Co3P in I-4; PBEsol; density of states within about 0.4 eV of the Fermi energy 1.126 states/eV per atom; spin polarisation near the Fermi level -47.58 %; max. atomic spin moment ms 1.310 μ_B
Na2LiCa6N3Te3 in C2/m; LDA (remark: doubtful: it includes the strain energy of another functional's geometry); E_f -1.18 eV/atom
Ag2WBr6 in R-3; r²SCAN-L; reflectivity at 589 nm 17.85 %; refractive index at 589 nm 2.131; extinction coefficient κ (λ = 589 nm) 0.757; refractive index at 193 nm 2.261; extinction coefficient κ (λ = 193 nm) 0.901
CoPt₃Pd₄ in C2/m; HSE06; density of states within about 0.2 eV of the Fermi energy 0.530 states/eV per atom; spin polarisation near the Fermi level -44.49 %; max. atomic spin moment ms 2.499 μ_B
NiCr₂S₄ in Fd3̄m, at the lattice parameters of NiRh₂S₄; PBEsol+DMFT; calculated Eg 0.00 eV
B₄N₃P in Amm2; PET-OMat-S (machine-learned potential); Debye temperature ΘD from the average sound velocity 1394 K
Mg₃TaAu₄ in P4/mmm; PBEsol+SOC; density of states within about 0.2 eV of the Fermi energy 0.398 states/eV per atom
Sc₃GaAlSb₅ in Imm2; PET-MAD-S 1.6 (machine-learned potential) (remark: without LO-TO splitting); top zone-centre optical mode 317 1/cm
bronze-phase TiO₂; PBEsol (remark: doubtful); hole effective mass (harmonic mean over directions) 3.810 m_e [observed: TiO2 (anatase, I41/amd): hole mass 0.8 m_e (298 K)]
MgZn₂Te₃ in Imm2; r2SCAN; energy relative to the Cc ordering 0.245 meV/atom
NiTe2 in Pa-3; PBEsol; B0 94 GPa [observed: NiTe2 (P-3m1): bulk modulus 53.3 GPa (synchrotron powder XRD at room temperature)]
InAlW₂O₈ in P3̄m1; PBEsol; calculated Eg 3.74 eV
ordered Mg₀.₂₅Zn₀.₇₅Pt in I4/mmm, biaxially strained by +2.4% in the (100) plane; LDA; density of states within about 0.2 eV of the Fermi energy 0.236 states/eV per atom
InB3SbAs3 in P1; PET-OMat-S (machine-learned potential) (remark: without LO-TO splitting); top zone-centre optical mode 621 1/cm
CmSe₂ in Fm3̄m; LDA; density of states within about 0.2 eV of the Fermi energy 0.757 states/eV per atom; mean Fermi speed 3.615 10⁵ m/s; spin polarisation near the Fermi level 6.72 %; max. atomic spin moment ms 6.282 μ_B
Fe₃Au₅ in P2/m; HSE06 (remark: not the ground state; doubtful: it includes the strain energy of another functional's geometry); E_f 0.03 eV/atom
Hf₂Pb in I4/mcm; OFR2 (remark: doubtful); density of states within about 0.2 eV of the Fermi energy 0.363 states/eV per atom
InGa₃Al₄N₈ in P3m1, uniaxial strain ∥ [0001]: +2.25%, transverse dimensions constant; PBEsol; electron effective mass 0.26 m_e
MoTiCSi in R3m, at 3 GPa; vdW-DF; density of states within about 0.2 eV of the Fermi energy 0.781 states/eV per atom; mean Fermi speed 3.357 10⁵ m/s
Hf₃W in Immm; PET-OMat-S (machine-learned potential); volume per atom 20.6 Å³ per atom
CdZr₃Se in Cmcm; PBEsol; Debye temperature ΘD from the average sound velocity 264.4 K
MnN₂Se₂ in P3̄m1, biaxially strained by +3% in the (0001) plane; r²SCAN+rVV10; strain along the (0001) plane normal -1.817 %
KGdTe₂ in R3̄m, +0.5% strain applied along the [11̄00] axis; HSE06; total magnetic moment per atom 1.75 μ_B/atom
Ti₂Sn in P6₃/mmc, uniaxial strain ∥ [112̄0]: +3%, transverse dimensions constant; HSE06; E_strain 11.47 meV/atom; stress along the uniaxial loading direction (positive for tension) 6.639 GPa
C₈H₁₈N₂Te₄ in C2/m, biaxially strained by -1.5% in the (100) plane; HSE06+D3(BJ); calculated Eg 1.31 eV
Hf₃O₅ in C2/c, at the lattice parameters of Ti₃O₅; WC (remark: doubtful: the average over energy may be far from the value at the Fermi level itself, and can even change the other way); density of states within about 0.4 eV of the Fermi energy 0.273 states/eV per atom
Co₂PdNi₆ in C2/m; r2SCAN; volume per atom 11.1 Å³ per atom
AgAlSTe in I2₁2₁2₁; PBEsol; hole effective mass (harmonic mean over directions) 0.475 m_e
B₃Al₄As₆Bi in Imm2; PET-OMAD-S (machine-learned potential); E_f 0.02 eV/atom
Zn₇Al₃ in C2/m; PET-OMat-S (machine-learned potential) (remark: without LO-TO splitting); top zone-centre optical mode 259 1/cm
MnTeS2 in R-3m, -1% biaxial strain in the (0001) plane; HSE06; density of states within about 0.2 eV of the Fermi energy 0.432 states/eV per atom; spin polarisation near the Fermi level 37.00 %; max. atomic spin moment ms 3.751 μ_B
InGaAl4N2As4 in C2/m; r2SCAN; density of states within about 0.4 eV of the Fermi energy 0.219 states/eV per atom